DFT results

At the PBE level, hexagonal Mn6Pd6Ge5 (space group P-62m) shows a cell volume per atom of 15.2 Å3/atom.
At the r2SCAN+U level, quadruple perovskite DyCu3Fe4O12 (space group Im-3) shows a cell volume per atom of 10.0 Å3/atom. In experiments on it, the volume is 9.78 Å³/atom (300 K, diffraction).